HSE06+D3(BJ) predicts that Hf4S6Se4Ti (P3m1) (uniaxial [1-100] strain of +1%, laterally clamped) has a calculated band gap of 0.88 eV.

DFT-HSE06 gives CuGaMg4 (I422) (under biaxial strain of -3% in the (100) plane) a calculated band gap of 0.00 eV.

B3PW91 gives CdHgSe2 (Cm) (under biaxial strain of +1.5% in the (001) plane) a calculated band gap of 0.81 eV.

TM predicts that Ag5Cu (P4/mmm) has a calculated band gap of 0.00 eV.

DFT-HSE06 gives Zn2SbTe (Amm2) a calculated band gap of 0.00 eV.

r2SCAN+rVV10 gives Co2Mo (Immm) (under biaxial strain of +1% in the (001) plane) a calculated band gap of 0.00 eV.

DFT-HSE06 gives NbZr3 (Pmm2) a calculated band gap of 0.00 eV.

DFT-r2SCAN predicts that AlB2N2P (I-4m2) (+1.5% uniaxial strain along [001]) has a calculated band gap of 1.47 eV.

DFT-HSE06 gives GeSe4Sn3 (Cm) (under 0.5 GPa) a calculated band gap of 0.99 eV.

DFT-r2SCAN gives orthorhombic tin monosulfide (Pnma) (under 4 GPa) a calculated band gap of 0.70 eV. In experiments on SnS (herzenbergite, Pnma) at ambient pressure, the band gap is 1.1 eV (indirect).

DSH gives LiYS2 (I41/amd) a calculated band gap of 3.52 eV.

DFT-r2SCAN predicts that niobium nitride (NbN) (I4_1md) (under biaxial strain of -1.2% in the (001) plane) has a calculated band gap of 0.36 eV. When unstrained NbN (δ, cubic, Fm-3m) is measured, the band gap is 0 eV (a metal, no gap).

r2SCAN+D4 gives Rb2K2BeAsP (R3m) (-3% uniaxial strain along [11-20]) a calculated band gap of 1.24 eV.

DFT-HSE06 predicts that AcLi2NaP2 (P-3m1) (under biaxial strain of -4.5% in the (0001) plane) has a calculated band gap of 1.17 eV.

DFT-HSE06 gives Li2AlF6 (P-3m1) a calculated band gap of 0.00 eV.

MS1 gives As2BaCaLi2 (P-3m1) (cell parameters taken from Li2BaCaP2) a calculated band gap of 1.00 eV.

DFT-r2SCAN gives SnPbHgO2Cl2 (Cm) a calculated band gap of 2.28 eV.

DD-r2SCANH+SOC predicts that AlIn3P4 (R3m) has a calculated band gap of 2.02 eV. As measured, AlIn3P4 (alloy, P63mc) has a band gap of 2.05 eV (nanostructure, 300 K, cathodoluminescence).

PBE0 predicts that germanium carbide (GeC) (R3m) has a calculated band gap of 3.39 eV.

EV93 predicts that KRhSe2 (P-3m1) has a calculated band gap of 1.04 eV.

HISS gives magnesium iodide (MgI2) (I-42d) a calculated band gap of 5.11 eV.

DD-RSH-CAM gives Cl6NaRbTe (P312) (under uniaxial strain of -2.4% in the [1-100] direction) a calculated band gap of 5.47 eV.

DFT-HSE06 gives BaSe3 (P-421m) a calculated band gap of 1.91 eV. Experimentally, it has a band gap of 1.6 eV (powder, optical absorption edge).

TASK gives LiAuSb2 (C2/m) a calculated band gap of 0.00 eV.